Calculated properties

Q: What does PBEsol give for FeSi-type RuSi in P213?
A: The modulus of rigidity (Hill average) is 110.4 GPa, the VRH-averaged elastic modulus E is 285.8 GPa, the elastic modulus C11 is 330.5 GPa, the elastic modulus C12 is 181.6 GPa and the elastic modulus C44 is 143.9 GPa.

Task: estimate the PBE+D3(BJ) result for a two-dimensional crystal of Bi2Sb4Se6Te3 (isotropic in-plane strain of +1.2%).
Answer: valence band maximum below the vacuum level 5.63 eV

Task: estimate the HSE06@PBE result for ZrSi3O8 in P3 (+0.8% strain applied along the [0001] axis).
Answer: theoretical bandgap energy 6.77 eV

Q: What does PBEsol+U give for NdS in Fm-3m (-1.2% strain applied along the [001] axis) (remark: doubtful: the cell isn't fully relaxed)?
A: The cell volume per atom is 22.6 A^3/atom.
In the lab, unstrained NdS (Fm-3m) shows a volume of 23.03 Å³/atom (diffraction).

Q: What does PBEsol give for KRbMn2F6 in Fm-3m (+1.5% biaxial strain in the (001) plane)?
A: The maximum spin magnetic moment on a single atom is 4.855 μ_B.

Q: What does CHGNet 0.3.0 (machine-learned potential) give for V3HfO8 in P-4m2 (remark: without LO-TO splitting)?
A: The highest Γ-point phonon frequency is 593 cm^-1.

Q: What does PBE give for TaSi7C8 in R3m (+0.8% strain applied along the [0001] axis)?
A: The cell volume per atom is 11.1 A^3/atom.

Q: What does rev-vdW-DF2 give for ZnGeO2 in C2/m?
A: The hole conductivity effective mass (directional harmonic mean) is 0.878 m_e.